niobium molybdenum nitride NbMoN2 (P3m1)
functional: LAK
density of states within about 0.2 eV of the Fermi level: 0.568 states/eV per atom
mean Fermi velocity: 3.295 10⁵ m/s

Co (Fm-3m)
functional: GGA-PBEsol
density of states within about 0.2 eV of the Fermi level: 1.140 states/eV per atom
mean Fermi velocity: 3.768 10⁵ m/s
spin polarisation near the Fermi level: -73.17 %
shear modulus (Hill average): 118.8 GPa
Young's modulus (Hill average): 307.3 GPa
elastic constant C11: 340.9 GPa
expt.: Young's modulus 199.7 GPa (β (fcc), 298 K), C11 225 GPa (298 K); Co (P63/mmc): shear modulus 74.82 GPa (polycrystal, 298 K)

Ag5CuSn2 intermetallic (Immm)
functional: GGA-PBE
density of states within about 0.2 eV of the Fermi level: 0.326 states/eV per atom

TiCu intermetallic (P4/mmm)
functional: revPBE
remark: doubtful
density of states within about 0.2 eV of the Fermi level: 0.772 states/eV per atom
spin polarisation near the Fermi level: -4.49 %

C2HfN2Nb2Ti (P3m1)
functional: DFT-LDA
density of states within about 0.2 eV of the Fermi level: 0.233 states/eV per atom

AsClCuIn, freestanding sheet
functional: r²SCAN
remark: doubtful
density of states within about 0.2 eV of the Fermi level: 0.414 states/eV per atom

Pd2SeTe (P-6m2), +1% equibiaxial strain in (0001)
functional: GGA-PBE
density of states within about 0.2 eV of the Fermi level: 0.564 states/eV per atom
energy relative to the unstrained cell: 1.946 meV/atom
mean in-plane stress, positive in tension: 1.493 GPa

BiGe2Nb2Sb (P4mm), +1.6% equibiaxial strain in (100)
functional: DFT-LDA
density of states within about 0.2 eV of the Fermi level: 0.302 states/eV per atom

S4Se2V3 (P-3m1), [11-20] axis strained by +1.5%, remaining dimensions unchanged
functional: DFT-LDA
remark: doubtful
density of states within about 0.2 eV of the Fermi level: 0.788 states/eV per atom

zirconium oxide Zr3O (P6322), (10-10) in-plane biaxial strain of +1.5%, no out-of-plane cell relaxation
functional: GGA-PBE
remark: doubtful: the average over energy may be far from the value at the Fermi level itself, and can even change the other way
density of states within about 0.2 eV of the Fermi level: 0.738 states/eV per atom

scandium gallium nitride ScGaN2 (P4/mmm), with the lattice vectors of ScInN2
functional: rSCAN
remark: doubtful
density of states within about 0.2 eV of the Fermi level: 0.034 states/eV per atom

VSiC2 (P3m1)
functional: r2SCAN+rVV10
density of states within about 0.2 eV of the Fermi level: 0.364 states/eV per atom

Al2AsN (P3m1)
functional: r²SCAN
density of states within about 0.2 eV of the Fermi level: 0.081 states/eV per atom

manganese telluride (MnTe) (P63/mmc), (11-20) in-plane biaxial strain of +3%, no out-of-plane cell relaxation
functional: GGA-PBE
remark: doubtful
density of states within about 0.2 eV of the Fermi level: 0.208 states/eV per atom

PtSSe (P21/m)
functional: r2SCAN+rVV10
remark: doubtful
density of states within about 0.2 eV of the Fermi level: 0.109 states/eV per atom

lanthanum aluminum ruthenium oxide La2AlRuO6 (R-3)
functional: GGA-PBEsol
remark: doubtful: the average over energy may be far from the value at the Fermi level itself, and can even change the other way
density of states within about 0.2 eV of the Fermi level: 0.490 states/eV per atom

CaO6RuSrTa (F-43m)
functional: r²SCAN
density of states within about 0.2 eV of the Fermi level: 0.281 states/eV per atom
spin polarisation near the Fermi level: -99.58 %
largest spin moment on one atom: 0.783 μB

AsFHg2 (R3m)
functional: r2SCAN+rVV10
density of states within about 0.2 eV of the Fermi level: 0.222 states/eV per atom

RuCoPtSi6 (P3m1)
functional: GGA-PBE
density of states within about 0.2 eV of the Fermi level: 0.363 states/eV per atom

GeMo2Si3 (Amm2)
functional: r²SCAN
remark: doubtful
density of states within about 0.2 eV of the Fermi level: 0.076 states/eV per atom

FeS4Sb (P-6m2)
functional: GGA-PBEsol
density of states within about 0.2 eV of the Fermi level: 0.524 states/eV per atom
spin polarisation near the Fermi level: -35.66 %
largest spin moment on one atom: 1.692 μB

hafnium molybdenum nitride HfMoN2 (P-6m2), with the lattice vectors of HfZrN2
functional: GGA-PBE
remark: doubtful: the average over energy may be far from the value at the Fermi level itself, and can even change the other way
density of states within about 0.2 eV of the Fermi level: 0.726 states/eV per atom

TaMo6 (Fmmm), +3% uniaxial strain along [010]
functional: GGA-PBE
density of states within about 0.2 eV of the Fermi level: 0.565 states/eV per atom
uniaxial stress, positive in tension: 7.656 GPa

PtSeTe (P3m1), -1.2% equibiaxial strain in (10-10)
functional: rev-vdW-DF2
density of states within about 0.2 eV of the Fermi level: 0.349 states/eV per atom
energy relative to the unstrained cell: 2.397 meV/atom
mean in-plane stress, positive in tension: -1.389 GPa

titanium molybdenum nitride TiMoN2 (P-3m1)
functional: r2SCAN+rVV10
density of states within about 0.2 eV of the Fermi level: 0.318 states/eV per atom

CdF3H3Ti (Pmmm), +2.4% axial strain in the [010] direction
functional: revPBE
density of states within about 0.2 eV of the Fermi level: 0.133 states/eV per atom
spin polarisation near the Fermi level: 74.49 %
largest spin moment on one atom: 0.374 μB

AlAsGaN (P3m1), +1% equibiaxial strain in (0001)
functional: GGA-PBE
density of states within about 0.2 eV of the Fermi level: 0.135 states/eV per atom
energy relative to the unstrained cell: 1.821 meV/atom
mean in-plane stress, positive in tension: 1.631 GPa

SrTl intermetallic (Pm-3m)
functional: WC
density of states within about 0.2 eV of the Fermi level: 0.583 states/eV per atom
mean Fermi velocity: 7.567 10⁵ m/s
Drude plasma energy (mean over directions): 5.506 eV
resistivity times mean free path, ρλ (mean over directions): 13.88 10⁻¹⁶ Ω m²

nickel disilicide (NiSi2) (Fm-3m)
functional: DFT-LDA
density of states within about 0.2 eV of the Fermi level: 0.287 states/eV per atom
mean Fermi velocity: 6.776 10⁵ m/s

hafnium zirconium nitride HfZr4N5 (I4/m), +3.6% equibiaxial strain in (100)
functional: GGA-PBE
density of states within about 0.2 eV of the Fermi level: 0.336 states/eV per atom
energy relative to the unstrained cell: 45.55 meV/atom
mean in-plane stress, positive in tension: 16.19 GPa

TiTaWMo intermetallic (Cmm2), +1.6% equibiaxial strain in (010)
functional: DFT-LDA
density of states within about 0.2 eV of the Fermi level: 1.063 states/eV per atom
energy relative to the unstrained cell: 7.305 meV/atom
mean in-plane stress, positive in tension: 4.821 GPa

Ga3PSb2 (P3m1), +3% axial strain in the [11-20] direction
functional: GGA-PBEsol
density of states within about 0.2 eV of the Fermi level: 0.048 states/eV per atom
energy relative to the unstrained cell: 5.660 meV/atom
uniaxial stress, positive in tension: 2.426 GPa